Computed values

monoclinic Mg2ZnO3 (C2/m), biaxial ε_∥ = -3%, (001) plane
functional: mBJ
calculated band gap: 4.67 eV

trigonal WNb3S7Se (P3m1)
functional: LDA
remark: doubtful: it includes the strain energy of another functional's geometry
formation energy: -1.13 eV/atom

Pt3Zn3Sn2 (Pmm2)
functional: PBEsol
volume: 16.8 Å³/atom

tetragonal Sr2HfZrO6 (P4/mmm), under 5 GPa
functional: SevenNet-l3i5 (machine-learned potential)
volume: 14.1 Å³/atom

tetragonal Ca2SnPCl3 (P4/mmm), constrained to the Ca2SnPBr3 lattice
functional: PBEsol+D3(BJ)
remark: doubtful: the k-mesh, or the interpolation on it, may be too coarse
density of states within about 0.2 eV of the Fermi level: 0.097 states/eV per atom

TiNb (Pmmn)
functional: r2SCAN
formation energy: 0.08 eV/atom

NiAl3 (R-3m)
functional: rSCAN
density of states within about 0.2 eV of the Fermi level: 0.280 states/eV per atom
mean Fermi velocity: 7.303 10⁵ m/s

hexagonal TaCuS2 (P6_3mc), biaxial ε_∥ = -1.5%, (0001) plane
functional: PET-OMAD-S (machine-learned potential)
volume: 15.5 Å³/atom

cubic CoNiSi (F-43m)
functional: WC
density of states within about 0.2 eV of the Fermi level: 1.451 states/eV per atom
mean Fermi velocity: 2.092 10⁵ m/s
spin polarisation near the Fermi level: -58.82 %
largest spin moment on one atom: 0.961 μB

trigonal YAlBN3 (P3m1)
functional: r2SCAN+rVV10
remark: without LO-TO splitting
highest zone-center phonon: 1067 cm-1

cubic ScSn3N4 (Pm-3m)
functional: PBE
bulk modulus: 145 GPa

monoclinic FeCo2Pt (Cm), +1.5% strain along [001], no Poisson relaxation
functional: PBE
density of states within about 0.4 eV of the Fermi level: 1.106 states/eV per atom
spin polarisation near the Fermi level: -59.43 %
largest spin moment on one atom: 2.836 μB
energy relative to the unstrained cell: 2.940 meV/atom
uniaxial stress, positive in tension: 5.118 GPa

orthorhombic bismuth(III) sulfide (Pnma)
functional: LDA
hole mass (harmonic mean over directions): 1.652 m_e

trigonal AuCu5Sn6 (P-3m1), uniaxially strained by -1.5% along [0001]
functional: r2SCAN
density of states within about 0.4 eV of the Fermi level: 0.307 states/eV per atom
energy relative to the unstrained cell: 2.069 meV/atom
uniaxial stress, positive in tension: -2.192 GPa

Sr2CoMoO6 (Fm-3m)
functional: PBEsol
remark: doubtful
spin polarisation near the Fermi level: -84.74 %

cubic cesium lead trifluoride (Pm-3m), uniaxially strained by -1.5% along [001]
functional: PBEsol
density: 6.004 g/cm³
mean distance to the nearest neighbour: 2.585 Å
shortest distance from Pb to its first shell of neighbours: 2.366 Å
longest distance from Pb to its first shell of neighbours: 2.409 Å
mean transverse strain: 0.278 %
experiment: unstrained CsPbF3 (Pm-3m): density = 6 g/cm³

molybdenum diselenide, 2D form
functional: MS2
formation energy: -0.69 eV/atom

trigonal Sc2GaN3 (P-3m1), constrained to the Sc2AlN3 lattice
functional: SevenNet-l3i5 (machine-learned potential)
elastic constant C44: 83.40 GPa
Poisson's ratio (Hill average): 0.310
longitudinal speed of sound in a polycrystal: 8.300 km/s
transverse speed of sound in a polycrystal: 4.357 km/s
elastic Debye temperature: 663.5 K

MgZn4O5 (Imm2)
functional: r2SCAN
lattice constant a: 3.231 Å
lattice constant b: 16.12 Å
lattice constant c: 4.550 Å
density: 5.126 g/cm³
mean distance to the nearest neighbour: 1.969 Å
shortest distance from O to its first shell of neighbours: 1.957 Å

orthorhombic W2S3Te (Imm2), +2.4% biaxial strain parallel to (010), zero out-of-plane strain
functional: PBE+D3(BJ)
mean distance to the nearest neighbour: 2.474 Å
shortest distance from W to its first shell of neighbours: 2.406 Å
longest distance from W to its first shell of neighbours: 2.728 Å

rocksalt aluminum nitride
functional: CHGNet 0.3.0 (machine-learned potential)
remark: without LO-TO splitting
highest zone-center phonon: 287 cm-1
experiment: AlN (F-43m): highest zone-centre phonon = 646 cm⁻¹ (film, infrared spectroscopic ellipsometry)

hexagonal LaCrGe3 (P6_3/mmc), biaxial ε_∥ = +3%, (11-20) plane
functional: r2SCAN
density of states within about 0.2 eV of the Fermi level: 0.393 states/eV per atom
spin polarisation near the Fermi level: 31.86 %
largest spin moment on one atom: 2.808 μB
experiment: unstrained LaCrGe3 (hexagonal perovskite, P63/mmc): ordered moment = 1.4 μB (for Cr, 5 K, neutron powder diffraction)

Sn5GeSi10 (P2)
functional: HSE06
calculated smallest direct gap: 0.483 eV

orthorhombic Cu6SnGe (Pmm2)
functional: PET-MAD-S 1.6 (machine-learned potential)
formation energy: 0.03 eV/atom

β-silicon nitride (P6_3/m), biaxial ε_∥ = -1.6%, (10-10) plane
functional: HSE06@PBE
calculated smallest direct gap: 6.258 eV
experiment: unstrained Si3N4 (γ, spinel, Fd-3m): band gap = 5.05 eV (direct)

rhombohedral Ni4GeSi3 (R3), biaxial ε_∥ = +0.5%, (0001) plane
functional: PBE
volume: 12.0 Å³/atom

orthorhombic Fe2Co3Au3 (Pmmm)
functional: EAM (force field)
volume: 13.4 Å³/atom

tetragonal WMoO6 (P4mm)
functional: PBE
lattice constant a: 5.331 Å
density: 5.401 g/cm³
mean distance to the nearest neighbour: 1.821 Å

SnSi5 (I-4m2), -1.2% uniaxial strain along [100]
functional: PBEsol
volume: 22.0 Å³/atom

monoclinic La2Sc2InN5 (C2/m)
functional: LDA
remark: doubtful: the gap is so narrow that the bands may be inverted
hole mass (harmonic mean over directions): 0.694 m_e

trigonal YbGeP2 (P3m1)
functional: PBEsol
remark: doubtful
density of states within about 0.2 eV of the Fermi level: 0.388 states/eV per atom
mean Fermi velocity: 3.067 10⁵ m/s

rocksalt zirconium monoxide (Fm-3m)
functional: AM05
remark: doubtful
mean Fermi velocity: 6.992 10⁵ m/s